ThP$_{2}$ (I4mm, no. 107) / r²SCAN / formation energy per atom: -1.25 eV/atom
NiSb2O6 (P42/mnm) / r²SCAN+rVV10 / highest magnetic moment on any atom: 1.67 Bohr magnetons / μ_0M_s: 0.23 T / energy gain of the FM state over the most stable alternative spin configuration: 1 meV per magnetic atom; vs experiment: ordered moment 1.6 μB (for Ni, 1.5 K, neutron powder diffraction)
AgNbO3 (R3c) / r²SCAN / formation energy per atom: -2.08 eV/atom
RbSbF$_{6}$ (P4$_{2}$/mcm, no. 132) / r²SCAN / mean atomic volume: 18.3 Å³ per atom